Computed values

At the HSE level, Ca11As4Se5 (space group P-1) shows a computed minimum vertical gap between the valence and conduction bands of 0.99 eV and a computed band gap with SOC of 0.98 eV.
According to r²SCAN, Zr8ON8 (space group R3m, #160) has a magnetic moment of 0.00 Bohr magnetons per atom.
According to r²SCAN, Ag2CdGeS4 (space group Pmn21, #31) has a computed minimum vertical gap between the valence and conduction bands of 1.08 eV. Experiment gives Ag2CdGeS4 (Pna21) a band gap of 2.32 eV (UV/vis/NIR diffuse reflectance).
According to the study of doping limits (r²SCAN, against HSE06's band edges), Ba3Mg2Cu2P4 (space group P-3m1, #164) has a p-type pinning energy relative to the VBM of -0.60 eV and an n-type doping limit (E_CBM − EF) of 0.18 eV.
At the r²SCAN level, a (10-14) slab of NdSmAl2O6 (space group R32, #155) shows a surface energy γ of 1.55 J/m2.
At the r²SCAN+rVV10 level, AgTa3V2O13 (space group Cm, #8) shows a ΔEf of -2.67 eV/atom.
According to r²SCAN+rVV10, Tl4Hf5O12 (space group P-3) has a bulk modulus of 83 GPa.
According to r²SCAN+rVV10, Hf3SiO8 (space group P-43m) has a V/N of 10.3 Å^3/atom.
According to r²SCAN, a dilute Cu solute in Fe4Co3Ir (space group Im-3m) has a solution energy of Cu relative to its pure element of 0.16 eV, an enthalpy of solution of Cu at saturation of 0.16 eV, a lattice volume change per dissolved copper atom of -1.8 Å3 and a heat of solution at saturation minus that from the element of 0.00 eV.
According to r²SCAN, NaLi2Sc5Co4 (space group P4/mmm) has a V/N of 18.9 Å^3/atom.
At the HSE level, ordered TiRu2Sn0.4Si0.6 (space group C2/m, #12) shows a computed minimum vertical gap between the valence and conduction bands of 0.96 eV and a computed band gap with SOC of 0.76 eV.
According to r²SCAN+rVV10, a (0001) slab of InSb2Se3S3 (space group P-3m1, #164) has a surface energy γ of 0.15 J/m2.
At the r²SCAN level, Ca3N2 (space group C2/m, #12) shows a ΔEf of -0.90 eV/atom. Experiment gives Ca3N2 (hexagonal) a formation enthalpy of -432 kJ/mol.
At the r²SCAN level, TmNi2Si2 (space group I4/mmm) (remark: 4f moments left out) shows a magnetic moment of 0.00 Bohr magnetons per atom.
At the r²SCAN level, ZrO2 (space group Pbca) shows an elastic shear modulus of 93 GPa and a Young's modulus of 241 GPa. When ZrO2 (phase not stated) is measured, the shear modulus is 95 GPa (ceramic, 298 K, dense, CaO-stabilised) and the Young's modulus is 200 GPa (structural ceramic).
At the r²SCAN level, a neutral germanium vacancy defect (VGe) in C49 TiGe2 shows an energy to create a vacancy of the most electronegative constituent of 0.07 eV and a net moment change per monovacancy (ΔM_vac) of 0.00 μB.